Computed values

Q: What does r²SCAN give for As2 Ca1 Cu4 in R-3m?
A: The volume is 16 Å³/atom.

Q: What does r2SCAN+rVV10+SOC give for Be2 Cd1 Se4 Zn1 in I-4?
A: The volume is 21 Å³/atom.

Q: What does r²SCAN give for Al1 As1 Ga3 N3 in Pm (biaxial ε_∥ = +2.4%, (001) plane)?
A: The volume is 14 Å³/atom.

Q: What does SevenNet-0 (machine-learned potential) give for MnGa2S4 in I-4 (-3% biaxial strain in the (001) plane)?
A: The volume is 22 Å³/atom.
When unstrained MnGa2S4 (C2/c) is measured, the volume is 20.77 Å³/atom (diffraction).

Task: estimate the LDA result for Ge1 Si1 Sn2 in P-4m2 (at p = 2 GPa).
Answer: volume 27 Å³/atom

Q: What does PET-OMat-S (machine-learned potential) give for Co1 In1 Mg2 Zn2 in C2/m?
A: The volume is 17 Å³/atom.

Task: estimate the GGA-PBEsol result for Ga1 Rh1 Zr4 in I422.
Answer: volume 19 Å³/atom

Q: What does GFN1-xTB (tight binding) give for C1 Ge3 Sn6 in R3m (at p = 3 GPa)?
A: The volume is 25 Å³/atom.

Task: estimate the GGA-PBEsol result for At4 Cd1 Zn1 in I-4 (1/1 SL).
Answer: volume 41 Å³/atom

Task: estimate the HSE12 result for Nb1 Si2 V2 in P4/mbm.
Answer: volume 14 Å³/atom

Task: estimate the r²SCAN result for Al2 Cu1 Pd1 in P4/mmm.
Answer: volume 14 Å³/atom

Q: What does PET-OMAD-S (machine-learned potential) give for Si7 Sn1 in R3?
A: The volume is 19 Å³/atom.

Q: What does GGA-PBEsol give for Cd1 O4 Zn3 in R3m (at p = 3 GPa)?
A: The volume is 12 Å³/atom.

Q: What does HSE give for Ba2MgV2O8 in R-3m?
A: The volume is 15 Å³/atom.

Task: estimate the HSE result for CaAlNi4 in F-43m.
Answer: volume 13 Å³/atom

Task: estimate the rMS-RPBEl result for Cu3 Mo1 Ti4 in P4mm.
Answer: volume 15 Å³/atom

Task: estimate the HSE result for Al1 Au3 Zn2 in Cmmm (at p = 5 GPa).
Answer: volume 15 Å³/atom

Task: estimate the r2SCAN+rVV10 result for PtSiS3 in C2/m.
Answer: volume 21 Å³/atom

Q: What does BEEF-vdW give for Cd1 Hg1 S8 Sb4 in C2/m?
A: The volume is 27 Å³/atom.

Task: estimate the SCAN+rVV10 result for Ca4 Co1 in Pm-3m.
Answer: volume 34 Å³/atom

Q: What does LDA give for Zr3Mo in P4/nmm?
A: The volume is 20 Å³/atom.

Task: estimate the HSEsol result for InAl4N2As3 in R3m.
Answer: volume 18 Å³/atom

Task: estimate the r²SCAN result for F5 Li1 Tl4 in I4/m.
Answer: volume 18 Å³/atom

Task: estimate the PET-OMat-S (machine-learned potential) result for rutile-type tantalum(IV) oxide.
Answer: volume 12 Å³/atom
Measurements on TaO2 (I41/a) find a volume of 11.31 Å³/atom (diffraction).